Computed values

DFT (r2SCAN) predicts that Ga_Hg (site 1 of 3) in MgCd3Hg3S7 (space group P1) (1-in-6 replacement) has a lattice constant a of 4.156 Å, a lattice constant b of 9.261 Å, a lattice constant c of 10.08 Å, a mean distance from the doped site to its 4 nearest neighbours of 2.321 Å and a change in volume per atom of -0.735 %.
DFT (r2SCAN) gives Hf5Sb3 (space group Fmmm) a lattice constant a of 10.30 Å, a lattice constant b of 10.30 Å and a lattice constant c of 13.08 Å.
r2SCAN+D3(BJ) gives Ti substituting for V in V2Cl3Br3 (space group P-62m) (16.7% Ti) a lattice constant a of 6.326 Å, a lattice constant c of 6.010 Å, a mean distance from the doped site to its 6 nearest neighbours of 2.440 Å and a change in volume per atom of 1.107 %.
DFT (r2SCAN) gives Co_Pd (8-fold site) in Ti3Pd4 (space group R-3) (1-in-16 replacement) a lattice constant a of 11.74 Å, a lattice constant c of 5.384 Å, a mean distance from the doped site to its 8 nearest neighbours of 2.530 Å and a change in volume per atom of -1.435 %.
DFT (r2SCAN) predicts that As_Se in BaAg2SiS3Se (space group Cm) (1-in-4 replacement) has a lattice constant a of 8.037 Å, a lattice constant b of 9.591 Å, a lattice constant c of 6.287 Å, a mean distance from the doped site to its nearest neighbour of 2.285 Å and a change in volume per atom of -0.905 %.
DFT (r2SCAN) gives Cd substituting for Ga in CrPt9Ga2 (space group P4/mmm) (1 in 8) a lattice constant a of 3.919 Å, a lattice constant c of 11.71 Å, a mean distance from the doped site to its 12 nearest neighbours of 2.822 Å and a change in volume per atom of 0.638 %.
DFT (r2SCAN) predicts that ZrNbSb (space group I4/mmm) has a lattice constant a of 4.119 Å, a lattice constant c of 14.99 Å, a density of 7.987 g/cm³, a mean distance to the nearest neighbour of 2.925 Å and a shortest distance between two atoms of 2.913 Å.
DFT (r2SCAN) gives Au_Al in aluminum antimonide (1-in-27 replacement) a lattice constant a of 6.178 Å, a mean distance from the doped site to its 4 nearest neighbours of 2.690 Å and a change in volume per atom of 0.033 %.
DFT (r2SCAN) gives Hf4Nb2Al3C3 (space group C2/c) a lattice constant a of 9.628 Å, a lattice constant b of 5.562 Å and a lattice constant c of 14.50 Å.
DFT (r2SCAN) predicts that Ti_V in MnV2O4 (space group I41/amd) (1-in-8 replacement) (remark: not the ground state) has a lattice constant a of 6.044 Å, a lattice constant c of 8.475 Å, a mean distance from the doped site to its 6 nearest neighbours of 1.986 Å and a change in volume per atom of 1.194 %.
In experiments on HgO (Pnma), a = 6.612, b = 5.52, c = 3.521 Å (on the paper's own axes). r2SCAN+rVV10 predicts that orthorhombic mercuric oxide has a lattice constant a of 6.641 Å, a lattice constant b of 5.485 Å and a lattice constant c of 3.517 Å.
DFT (r2SCAN) predicts that Mg6Ga5Al (space group Immm) has a lattice constant a of 4.248 Å, a lattice constant b of 8.158 Å and a lattice constant c of 12.79 Å.